First-principles data

trigonal AgAuSn2 (space group P-3m1); PET-OMat-S (machine-learned potential); B_0 63 GPa
K2HF (space group P4/mmm), +2% biaxial strain in the (110) plane; r2SCAN meta-GGA; lowest ω_opt(Γ) (< 0 if imaginary) 88.87 cm^-1; mean clamped-ion dielectric constant 2.223; static refractive index n(0) averaged over directions 1.491
orthorhombic NbO4Ru (space group Cmmm), (001) biaxial strain, ε_∥ = +2%, ε_⊥ = 0; DFT (PBE); magnetic moment 0.13 μB per atom
Nb2VN3 (space group P-6m2); DFT (PBE); enthalpy of formation -1.13 eV/atom
hexagonal Pd2Si (space group P63/mmc), under 4.5 GPa; SCAN; density of states N(E) averaged over approximately E_F ± 0.2 eV 0.420 states/eV per atom
rhombohedral BiLi2NbO6 (space group R-3); PBE0@PBE; computed lowest direct bandgap 3.832 eV
rutile O2W; LAK (remark: doubtful); density of states N(E) averaged over approximately E_F ± 0.2 eV 0.221 states/eV per atom
Ga2Al2SbPAs2 (space group Ama2); DFT-LDA; directionally averaged hole effective mass (harmonic mean) 0.148 m₀
Au2In3Sn (space group R3m), +1.5% uniaxial strain along [1-100]; PBE+D3(BJ); computed band-gap energy 0.00 eV
cubic ordered Al0.25Ga0.75Bi (space group P-43m); DFT (PBEsol); VRH shear modulus G 21.16 GPa; Hill Young's modulus E_H 54.39 GPa; stiffness matrix element C11 61.58 GPa; stiffness matrix element C12 32.60 GPa; stiffness matrix element C44 27.26 GPa
hexagonal MoS2Se2V (space group P-6m2), under 3 GPa; DFT-LDA; magnetic moment 0.00 μB per atom
FeMnP2S6, 2D sheet; DFT (PBEsol); work function Φ 5.16 eV
cubic AlV3 (space group Pm-3n); DFT (PBE); enthalpy of formation -0.14 eV/atom
orthorhombic AlB2Re2 (space group Cmmm), fixed Mn2AlB2 cell; DFT (PBEsol); average nearest-neighbor distance ⟨d_NN⟩ 2.011 Å; average distance from the Re site to its 6 nearest neighbors 2.185 Å
HfMoSe3Te (space group P3m1), +2.25% shear strain between [11-20] and [0001]; optB88-vdW; density of states N(E) averaged over approximately E_F ± 0.2 eV 0.308 states/eV per atom; strain energy 0.263 meV atom⁻¹; τ 0.159 GPa
MoNiCuAl (space group Pmmm), +0.5% biaxial strain in the (001) plane; DFT (PBEsol); distance from Cu to its farthest first-shell neighbor 2.648 Å; out-of-plane strain normal to (001) -0.628 %
tetragonal CN3Nb2Ti2 (space group I4/mmm), sheared by +1.2% between the [110] and [001] axes; DFT-LDA; average nearest-neighbor distance ⟨d_NN⟩ 2.132 Å; shortest center-to-vertex distance in the Nb coordination polyhedron 2.144 Å; distance from Nb to its farthest first-shell neighbor 2.152 Å
orthorhombic O4TiV (space group Imm2); CHGNet 0.3.0 (machine-learned potential); atomic volume 11.7 Å3/atom
SnO2 (space group P6222); rigid-ion Morse (force field); atomic volume 24.0 Å3/atom; vs measured: SnO2 (P42/mnm): volume = 11.92 Å³/atom (diffraction)
tetragonal KLi2NaSe2 (space group P4mm), (001) biaxial strain, ε_∥ = +2%, ε_⊥ = 0; DFT (PBE); lowest ω_opt(Γ) (< 0 if imaginary) 66.00 cm^-1; mean clamped-ion dielectric constant 4.306; static refractive index n(0) averaged over directions 2.075; optical birefringence (extraordinary minus ordinary) -0.039
B1 InN; PET-MAD-S 1.6 (machine-learned potential); VRH shear modulus G 105.9 GPa; Hill Young's modulus E_H 267.3 GPa; stiffness matrix element C11 286.6 GPa; stiffness matrix element C12 137.9 GPa; stiffness matrix element C44 134.2 GPa; Poisson's ratio (Voigt–Reuss–Hill average) 0.262
monoclinic AsIn10P8Sb (space group Pm); PET-MAD-S 1.6+D3(BJ) (machine-learned potential); lowest ω_opt(Γ) (< 0 if imaginary) 31.60 cm^-1
4H-SiC (space group P63mc), -0.5% biaxial strain in the (10-10) plane; GFN1-xTB (tight binding); directionally averaged hole effective mass (harmonic mean) 0.892 m₀; strain energy 0.812 meV atom⁻¹; mean in-plane stress σ_∥ (positive = tensile) -2.305 GPa; vs measured: unstrained SiC (4H, P63mc): hole mass = 1 m_e (300 K)
tetragonal ordered Sn0.5Ge0.5Se (space group P4/mmm); DFT (PBEsol); theoretical density 6.056 g/cm3; average nearest-neighbor distance ⟨d_NN⟩ 2.881 Å; a-axis length 4.077 Å; unit-cell parameter c 5.763 Å; average distance from the Se site to its 6 nearest neighbors 2.882 Å
cubic Bi2Cs (space group Fd-3m); PBEsol+D3(BJ) (remark: doubtful: it includes the strain energy of another functional's geometry); enthalpy of formation -0.37 eV/atom
zinc-blende CdS, -2% uniaxial deformation along [001]; PET-OMat-S (machine-learned potential); atomic volume 26.1 Å3/atom; vs measured: unstrained CdS (F-43m): volume = 24.81 Å³/atom (diffraction)
monoclinic ordered Rb0.5Li0.5F (space group C2/c); DFT (PBEsol) (remark: doubtful); directionally averaged hole effective mass (harmonic mean) 6.371 m₀
1T-HfSe2; PBE+D3(BJ); theoretical density 7.669 g/cm3; average nearest-neighbor distance ⟨d_NN⟩ 2.669 Å; a-axis length 3.717 Å; unit-cell parameter c 6.087 Å; average distance from the Se site to its 3 nearest neighbors 2.669 Å; vs measured: density = 7.46 g/cm³, a = 3.75 Å (hexagonal)
sinoite (N2OSi2), -2% uniaxial deformation along [100]; DFT (PBE); distance from Si to its farthest first-shell neighbor 1.739 Å; mean lateral strain ε_lat 0.432 %
rhombohedral ordered HgTe0.5S0.5 (space group R-3m); CHGNet 0.3.0 (machine-learned potential); atomic volume 25.6 Å3/atom
InGa2N3 (space group I-4m2), +1% uniaxial strain along [001]; GFN1-xTB (tight binding); lowest ω_opt(Γ) (< 0 if imaginary) 89.39 cm^-1
cinnabar-type HgTe, biaxially strained by +0.75% in the (0001) plane; HSE06 hybrid DFT; computed lowest direct bandgap 0.943 eV; vs measured: unstrained HgTe (zincblende, F-43m): band gap = 0.0 eV (298 K, zero-gap, direct)